When cubic La (space group Fm-3m, No. 225) is calculated with a learned potential, at 300 K with vibrations, on a structure that the potential relaxed and DFT didn't, the MLIP atomic volume at 300 K with phonon contributions is 37.08 Å³ per atom. When La (P63/mmc) is measured, the volume is 37.42 Å³/atom (diffraction).

When tetragonal Te1 Zn1 (space group P4_2/mnm, No. 136) is calculated with r2SCAN+rVV10 with independent particles and r2SCAN+rVV10's gap, where absorption reaches 1 per μm, the absorption onset (α = 1 μm⁻¹) is 2.01 eV.

We ran PBEsol on tetragonal Ag1 Li2 Sn2 (space group I4_1/amd, No. 141) (wavelength: 633, thickness: 10) and found that its smallest principal plasma frequency ħω_p is 3.95 eV, its intermediate principal plasma energy normalized to the largest is 1, its spectral reflectance at 633 nm is 38 %, its −ε_1/ε_2 at 633 nm is 0.00, its CIELAB lightness is 69 and its a* (CIE 1976 L*a*b*) is 0.00.

When orthorhombic Cl4 Ga1 K1 (space group Pnna, No. 52) is calculated with r2SCAN, the volumetric mass density is 2.37 g/cm³, the E_compound − E_competing phases is -55 meV/atom and the cohesive energy is 3.22 eV per atom.

When tetragonal Al1 Cu1 S4 Zn2 (space group I-42m, No. 121) (temperature: 300, bands: hse06, carriers: holes, doping: 19) is calculated with AMSET (r2SCAN's bands fitted to HSE06's, with spin-orbit coupling), the Seebeck coefficient calculated with AMSET at 300 K and a hole concentration of 10¹⁹ cm⁻³ is 335 μV K⁻¹, the (S²σ)_max for hole doping (AMSET, T = 300 K) is 17.6 μW/(cm K²) and the ZT_max (p-type, T = 300 K, κ_ph assumed) is 0.27.

We ran HSE06 on K2Ga2As2O7 (space group Imm2) and found that its calculated energy band gap is 4.75 eV.

We ran r2SCAN+rVV10 on KPdBr4F (space group P4/mcc) and found that its volume per atom is 27.1 Å³ per atom.

We ran r2SCAN on KNb3O7 (space group I-4m2) and found that its volumetric mass density is 5.28 g/cm³, its E_compound − E_competing phases is 48 meV/atom, its cohesive energy is 6.38 eV per atom and its DOS at the Fermi level is 0.15 per eV per atom.

When tetragonal Ba1 Se1 Tl2 (space group P4/mmm, No. 123) is calculated with r2SCAN+rVV10, the fraction of incident solar radiation absorbed by a flat surface is 38 %, the −ε_1/ε_2 at 633 nm is 0.03 and the spectral reflectance at 633 nm is 67 %.

When chalcopyrite ZnGeAs2 is calculated with r2SCAN+rVV10, the static dielectric constant is 14.8.

When tetragonal Br1 F1 Hg4 (space group I4mm, No. 107) is calculated with r2SCAN+rVV10, the volumetric mass density is 7.78 g/cm³, the E_compound − E_competing phases is 246 meV/atom and the cohesive energy is 1.27 eV per atom.

We ran r2SCAN+rVV10 on BiCuBr (space group R-3m) and found that its volumetric mass density is 7.03 g/cm³, its E_compound − E_competing phases is 199 meV/atom and its cohesive energy is 2.88 eV per atom.